DFT results

Within PBE, ThCr2Si2-type Pd2LaAs2 is found to have a lattice parameter a of 4.345 Å and a cell parameter along the c axis of 10.54 Å.
Within LDA, the (100) surface of PdSe2 (space group Pa-3) (9.3 Å film) is found to have a work function φ of 5.02 eV. Measurements on PdSe2 (puckered pentagonal layered, Pbca) find a work function of 4.88 eV (film, 20 layers, Kelvin probe force microscopy).
A neutral In(Ga) center (next to 4 P) in orthorhombic Ga4In2P3Sb3 (space group No. 25) (24-atom supercell, referenced to the pure elements) was studied in r2SCAN, where its formation enthalpy equals 0.04 eV.
The (11-20) surface plane of hexagonal TiZrN2 (space group No. 187) (t_film = 7.6 Å) was studied in LDA, where its work function φ equals 3.75 eV.
A Cl(Se) center in hexagonal MoSeTe (space group No. 186) (1-in-8 doping, with +1% equibiaxial strain parallel to (0001)) was studied in r2SCAN (remark: doubtful: it includes the strain energy of another functional's geometry), where its ΔE_sub equals 0.67 eV.
Within r2SCAN+D3(BJ), a S(Te) center in trigonal ZrHfSe3Te (space group No. 156) (site fraction 1/4) is found to have a ΔE_sub of -1.35 eV.
A neutral O(i) center in monoclinic RhMnP4 (space group No. 10) (24-atom supercell, referenced to the pure elements) was studied in PBE (remark: doubtful: it includes the strain energy of another functional's geometry), where its formation enthalpy equals 2.02 eV.
Within r2SCAN, the (111) surface of C (space group Fd-3m) (14.4 Å film, hydrogen-capped) is found to have an ionization potential (IP) of 3.53 eV.
Within LAK, monoclinic GaInPSb (space group No. 6) (remark: doubtful: it includes the strain energy of another functional's geometry) is found to have an E_f of -0.29 eV/atom.
The (100) surface plane of TlSe-type thallium indium sulfide (t_film = 7.7 Å) was studied in HSE06@PBE, where its electron affinity (EA) equals 4.61 eV.
cubic stannic sulfide (SnS2) (space group No. 227) was studied in r2SCAN, where its V/N equals 23.7 Å³/atom.
The (10-10) surface plane of hexagonal Cd3Se2Te (space group No. 186) (t_film = 3.8 Å) was studied in HSE06@PBE, where its electron affinity (EA) equals 3.60 eV.